{"formula": "orthorhombic In2AlBSb4", "sg": "Amm2", "xc": "PBEsol", "theoretical band gap [eV]": 0.00}
{"formula": "orthorhombic InTaO4 (indium tantalate)", "sg": "Cmcm", "case": "-2.4% biaxial strain parallel to (001), zero out-of-plane strain", "xc": "AM05", "theoretical band gap [eV]": 3.11}
{"formula": "Fe11Si5", "sg": "Pm-3m", "xc": "HISS", "theoretical band gap [eV]": 0.00}
{"formula": "monoclinic Ge2TiCl7F", "sg": "Cm", "xc": "rev-vdW-DF2", "theoretical band gap [eV]": 1.54}
{"formula": "tetragonal LaVO4", "sg": "I41/amd", "case": "+2% uniaxial strain along [100], other dimensions held", "xc": "PBEsol", "theoretical band gap [eV]": 3.03, "measured": "unstrained LaVO4 (monoclinic monazite, P21/c): band gap = 3.4 eV (powder, 300 K, diffuse reflectance)"}
{"formula": "α-quartz germania", "sg": "P3_121", "case": "uniaxial strain ε = -0.75% along [1-100]", "xc": "ωB97X", "theoretical band gap [eV]": 10.55, "measured": "unstrained GeO2 (hexagonal, quartz type, P3121): band gap = 6.6 eV"}
{"formula": "orthorhombic MnGaAl3", "sg": "Imma", "case": "biaxially strained by +1.5% in the (001) plane", "xc": "r²SCAN", "theoretical band gap [eV]": 0.00}
{"formula": "L10 NiFe", "case": "applied [001]–[100] shear of +2.25%", "xc": "LDA", "theoretical band gap [eV]": 0.00}